DFT results

Crystal; Symmetry; System; measured; Theory; Remark; Result
Nb3Cr8Al; R3m; -; -; DFT-PBE; -; highest spin moment of any atom 0.000 Bohr magnetons
Nb2S5; I4/mmm; -; -; DFT (LDA); -; formation energy -0.56 eV atom⁻¹
L12 NbRu3; -; ε_biax = -2.4% in the (001) plane, all other strains zero; unstrained NbRu3 (phase not stated): band gap = 0 eV (a metal, no gap); DFT-r2SCAN; -; calculated electronic band gap 0.00 eV
silica (SiO2); P1; (001)-plane biaxial strain: -3.6%; -; DFT-PBEsol; -; "largest Si–ligand distance in the first coordination shell 1.641 Å; lattice strain perpendicular to the (001) planes 2.336 %"
InGaNAs; P3m1; +1.2% strain applied along the [0001] axis; -; DFT-PBEsol; -; "near-Fermi-level density of states (DOS, window half-width ≈ 0.2 eV) 0.115 states/eV per atom; strain energy per atom 1.203 meV atom⁻¹; longitudinal stress in uniaxial tension (+) or compression (−) 1.834 GPa"
SrMgOsO4; I4mm; -; -; MACE-MPA-0 (machine-learned potential); -; mean atomic volume 12.9 A^3/atom
chromium(II) oxide (CrO); P4_2/mmc; -; -; DFT-r2SCAN; -; electron band mass 0.94 m₀
W2CoNi; P4/mmm; -; -; DFT-PBEsol; not the ground state; "near-Fermi-level density of states (DOS, window half-width ≈ 0.2 eV) 1.226 states/eV per atom; spin polarisation in the vicinity of the Fermi level 0.24 %; highest spin moment of any atom 0.263 Bohr magnetons"
NiAgCu2; P2_1/m; (010)-plane biaxial strain: -2%; -; EAM (force field); -; mean atomic volume 13.2 A^3/atom
NbWTe4; P-6m2; -; -; rVV10; -; "C33 47.05 GPa; C44 14.52 GPa"
Co3InSnS2; R-3m; -; -; DFT-HSE06; -; calculated minimum direct energy gap 0.995 eV
GaAlNP; P3m1; -1% biaxial strain in the (10-10) plane; -; DFT-PBEsol; -; lowest optical-branch frequency at the BZ center (negative for an imaginary mode) 106.5 cm^-1
Ni2In3; P-3m1; -; volume = 17.65 Å³/atom (diffraction); PET-OMAD-S (machine-learned potential); -; mean atomic volume 17.4 A^3/atom
δ′-niobium nitride; P6_3/mmc; (0001)-plane biaxial strain: +1%; -; PET-OMat-S (machine-learned potential); -; "strain energy per atom 4.385 meV atom⁻¹; average of the two in-plane principal stresses (tension taken as positive) 6.320 GPa"
hexagonal lithium peroxide; P6_3/mmc; -; optical gap = 3.0 eV (powder, 295 K, UV/Vis diffuse reflectance); HSE06@PBE; -; calculated electronic band gap 4.22 eV
K5CuSe3; P-62m; -; -; rSCAN; doubtful; reciprocal of the direction-averaged inverse hole effective mass 4.770 m₀
InCoO3; P63/mmc; -; -; PW91; -; "near-Fermi-level density of states (DOS, window half-width ≈ 0.2 eV) 0.621 states/eV per atom; spin polarisation in the vicinity of the Fermi level -80.67 %; highest spin moment of any atom 1.474 Bohr magnetons"
Co2FeMg; P4/mmm; -; -; DFT-PBE; -; "near-Fermi-level density of states (DOS, window half-width ≈ 0.2 eV) 0.876 states/eV per atom; average electron speed at the Fermi level 2.266 10⁵ m/s; spin polarisation in the vicinity of the Fermi level -39.91 %; highest spin moment of any atom 2.623 Bohr magnetons"
Ca2ZrSnO6; I4/m; -; -; SevenNet-l3i5 (machine-learned potential); -; lowest optical-branch frequency at the BZ center (negative for an imaginary mode) -169.9 cm^-1
γ-germanium nitride; -; -; Ge3N4 (phase not stated): formation enthalpy = -15.7 kcal/mol (298 K); PBE+D3(BJ); -; formation energy -0.07 eV atom⁻¹
HfW3C2; P6_3/mmc; -; -; DFT-r2SCAN; -; near-Fermi-level density of states (DOS, window half-width ≈ 0.4 eV) 0.678 states/eV per atom
W4S5Se3; P3m1; -; -; PBE+D3(BJ); doubtful; electron band mass 0.45 m₀
SnGeSi2O8; P1; (001)-plane biaxial strain: +2.4%; -; DFT-PBEsol; -; electron band mass 0.64 m₀
C5Si7; Cm; -; -; PET-MAD-S 1.6 (machine-learned potential); -; lowest optical-branch frequency at the BZ center (negative for an imaginary mode) 120.2 cm^-1
AuCuV2Se4; P-6m2; at 15 gigapascals; -; DFT-PBE; -; near-Fermi-level density of states (DOS, window half-width ≈ 0.2 eV) 0.398 states/eV per atom
potassium thioantimonate (K3SbS4); I-43m; -; -; LAK; -; calculated minimum direct energy gap 2.925 eV
TaAg2; I4/mmm; at 9 GPa; -; DFT-PBEsol; -; mean atomic volume 15.9 A^3/atom
potassium metaantimonate (KSbO3); Pnma; (100)-plane biaxial strain: -1.2%; -; HSE06@PBE; doubtful: a single step from semilocal orbitals may not be sound here; calculated electronic band gap 0.59 eV
ZrSi2O6; C2; -; -; DFT-PBEsol; -; "lattice constant a 9.906 Å; unit cell dimension b 4.895 Å; c lattice constant 5.791 Å; theoretical density 2.881 g cm⁻³; nearest-neighbor distance averaged over all atoms 1.668 Å; conventional unit cell angle β 92.36 degrees"
Cr3P; I-42m; -; Cr3P (I-4): formation enthalpy = -184.2 kJ/mol, or -0.4774 eV/atom (powder, 298.15 K, Knudsen effusion and DSC); DFT-r2SCAN; doubtful: it includes the strain energy of another functional's geometry; formation energy -0.11 eV atom⁻¹
TiBiMn2O6; R3; -; -; DFT-PBE; -; "theoretical density 6.388 g cm⁻³; nearest-neighbor distance averaged over all atoms 1.998 Å; lattice constant a 5.297 Å; c lattice constant 14.85 Å; average of the 6 shortest interatomic distances from the Mn site 2.126 Å"
Cr3Ge; Pm-3m; -; -; DFT (LDA); doubtful; average electron speed at the Fermi level 2.229 10⁵ m/s